Calculations on CaBe2(PO4)2 [P21/c] with r2SCAN yield an enthalpy of formation of -2.91 eV per atom.
Calculations on NaGaGeO4 [I-4] with r2SCAN yield an enthalpy of formation of -1.97 eV per atom.
With r2SCAN+rVV10, we obtain for AgHoTe2 [P-42_1m] an enthalpy of formation of -1.06 eV per atom.
Calculations on perovskite-type LuRh3B with r2SCAN+rVV10 yield an enthalpy of formation of -0.85 eV per atom.
Calculations on Li2NiAl [F-43m] with r2SCAN yield an enthalpy of formation of -0.19 eV per atom.
With r2SCAN, we obtain for lead metavanadate [P-31m] an enthalpy of formation of -2.23 eV per atom. When PbV2O6 (Pnma) is measured, the formation enthalpy is -1842 kJ/mol (room-temperature solution calorimetry).
With r2SCAN, we obtain for MgZrN2 [I4_1/amd] an enthalpy of formation of -1.61 eV per atom.
Calculations on Cu2HgSiTe4 [P-42m] with r2SCAN+rVV10 yield an enthalpy of formation of -0.09 eV per atom.
Calculations on ScHfNiRh5 [P4/mmm] with r2SCAN yield an enthalpy of formation of -0.66 eV per atom.
Calculations on RaSr3 [Pm-3m] with PBEsol yield an enthalpy of formation of 0.02 eV per atom.
Calculations on YCuSi [P-6m2] with r2SCAN yield an enthalpy of formation of -0.72 eV per atom.
With HSE06+D3, we obtain for Na9H4F5 [Pmmn] an enthalpy of formation of -1.76 eV per atom.
With r2SCAN+rVV10, we obtain for TlBa2I5 [I4/mcm] an enthalpy of formation of -1.72 eV per atom.
Calculations on BaCo2In6Ga3 [P6/mmm] with PBEsol yield an enthalpy of formation of -0.30 eV per atom.
Calculations on ordered Sr1.5Ca0.5Pt [P-4m2] with r2SCAN+rVV10 yield an enthalpy of formation of -0.68 eV per atom.
With r2SCAN+rVV10, we obtain for ZnSnS2 [P3m1] an enthalpy of formation of -0.63 eV per atom.
Calculations on BaCo2Ta8Se8 [P4_2/m] with PBEsol yield an enthalpy of formation of -0.74 eV per atom.
With r2SCAN+rVV10, we obtain for TlF [P-421m] an enthalpy of formation of -1.89 eV per atom. Experimentally, TlF (Pbcm) has a formation enthalpy of -324.7 kJ/mol (298 K).
With r2SCAN+rVV10, we obtain for W4P4Se5S6 [P3] an enthalpy of formation of -0.52 eV per atom.
Calculations on Tl2AsF5 [Fmm2] with vdW-DF-cx yield an enthalpy of formation of -1.93 eV per atom.
With r2SCAN, we obtain for NiCuBe3Zn [R3m] an enthalpy of formation of -0.15 eV per atom.
With r2SCAN, we obtain for orthorhombic lanthanum lutetium oxide an enthalpy of formation of -3.78 eV per atom.
With r2SCAN+rVV10, we obtain for NaLi4Sb4 [Immm] an enthalpy of formation of -0.47 eV per atom.
With vdW-DF3-opt2, we obtain for RbKNa [P4/nmm] an enthalpy of formation of 0.05 eV per atom.
Calculations on CsBrF4 [Immm] with r2SCAN yield an enthalpy of formation of -1.75 eV per atom.
With r2SCAN, we obtain for LiCa2AuP2 [Pnma] an enthalpy of formation of -1.07 eV per atom.
Calculations on sodium cyanate [R3m] with HSE06 yield an enthalpy of formation of -0.96 eV per atom. Measurements on it find a formation enthalpy of -1.05 eV/atom (298.15 K, critically evaluated thermochemical data).
Calculations on Pd4PbAs3 [Imm2] with r2SCAN yield an enthalpy of formation of -0.34 eV per atom.
With r2SCAN+rVV10, we obtain for sodium hexafluorophosphate [P1] an enthalpy of formation of -2.97 eV per atom.
With r2SCAN, we obtain for ScIn [P4/mmm] an enthalpy of formation of -0.56 eV per atom.
Calculations on TlNb3S6 [P-62m] with r2SCAN yield an enthalpy of formation of -1.20 eV per atom.
Calculations on TeSe2 [C2/m] with optB86b-vdW yield an enthalpy of formation of -0.01 eV per atom.